According to DFT-PBEsol, MnRu$_{2}$CoGe$_{2}$ (P3m1) has a density of states within about 0.2 eV of the Fermi level of 0.474 states/eV per atom, a spin polarisation near the Fermi level of 73.01 % and a largest spin moment on one atom of 3.013 μB.
According to WC, InBP$_{2}$ (P-4m2) (remark: doubtful: it includes the strain energy of another functional's geometry) has a formation energy of 0.0 eV per atom.
According to DFT-PBEsol, Al$_{2}$CTe (R3m) (+4.5% shear strain between [1-100] and [0001]) has a lowest optical phonon at the zone centre (negative if imaginary) of 106.1 cm⁻¹.
At the DFT-PBE level, PtNi$_{2}$Cu$_{4}$ (R3m) (+2% uniaxial strain along [0001]) shows a volume of 13 Å³ per atom.
According to AM05, Na (Im-3m) has a bulk modulus of 10 GPa. When it is measured, the bulk modulus is 6.8 GPa (isothermal).
At the GW (G₀W₀@PBE) level, KSr2AsI2 (P-6m2) shows a theoretical band gap of 1.8 eV.
According to optB88-vdW, NiCuSe$_{2}$S$_{2}$ (P2/m) (+1% uniaxial strain along [001]) has a density of states within about 0.2 eV of the Fermi level of 0.543 states/eV per atom.
According to DFT-PBEsol, Li$_{2}$NbBiO$_{6}$ (R3) (+4.5% biaxial strain in the (0001) plane, other dimensions held) has an electron effective mass of 0.64 electron masses.
According to WC, MgSiAs$_{2}$ (Pna2$_{1}$) has an electron effective mass of 0.37 electron masses.
According to DFT-PBEsol, delafossite AgCrO$_{2}$ (remark: without LO-TO splitting) has a highest zone-center phonon of 604 cm⁻¹.
At the DFT (LDA) level, a 2D form of CdGeBr$_{6}$ shows an ionization energy of 7.0 eV.
According to PET-OMAD-S+D3(BJ) (machine-learned potential), triclinic CaGe$_{2}$O$_{5}$ (+3% uniaxial strain along [010], other dimensions held) has an energy relative to the unstrained cell of 7.666 meV/atom and a uniaxial stress, positive in tension of 7.217 GPa.
At the DFT-PBE level, Mg4GeSiO8 (I-4) shows a formation energy of -2.5 eV per atom.
According to DFT-PBE, Nb$_{3}$Ag (Pm-3m) has a density of states within about 0.2 eV of the Fermi level of 1.349 states/eV per atom and a mean Fermi velocity of 3.598 10⁵ m/s.
At the PBE+U level, Mn$_{2}$CrVO$_{6}$ (P2$_{1}$/m) shows a formation energy of -2.2 eV per atom.
According to PET-OMat-S (machine-learned potential), CoNiGeSi (P2$_{1}$) (+1% biaxial strain in the (001) plane) has a volume of 12 Å³ per atom.
At the PBEsol+D3(BJ)+SOC level, ordered Ti$_{0.5}$Hf$_{0.5}$O$_{2}$ (F-43m) (+0.5% biaxial strain in the (001) plane) shows a volume of 27 Å³ per atom.
According to DFT-PBEsol, a sheet of PbO has an electron affinity of 2.1 eV.
At the DFT-PBE level, ZrN (P6$_{3}$/mmc) shows a volume of 12 Å³ per atom. In experiments on ZrN (Fm-3m), the volume is 11.99 Å³/atom (diffraction).
According to DFT-PBE, PtNi$_{4}$ (R-3m) (+1% biaxial strain in the (0001) plane) has a density of states within about 0.2 eV of the Fermi level of 1.674 states/eV per atom, a spin polarisation near the Fermi level of -78.13 %, a largest spin moment on one atom of 0.734 μB and a mean in-plane stress, positive in tension of 3.950 GPa.
According to LDA (VWN), Co3Te4 (Fd-3m) (remark: doubtful) has a density of states within about 0.4 eV of the Fermi level of 0.653 states/eV per atom.
At the PET-OMAD-S (machine-learned potential) level, Sc$_{5}$Al$_{2}$P$_{7}$ (C2/m) (-1% biaxial strain in the (010) plane) shows an energy relative to the unstrained cell of 2.878 meV/atom and a mean in-plane stress, positive in tension of -2.676 GPa.
According to DFT-PBEsol, CeTi2Ge2Sb (P4mm) has a magnetic moment of 0.2 μB per atom.
At the DFT (LDA) level, ordered Mg$_{0.25}$Cd$_{0.25}$Zn$_{0.5}$O (Pm) (+0.8% biaxial strain in the (001) plane) shows a hole mass (harmonic mean over directions) of 0.423 m_e.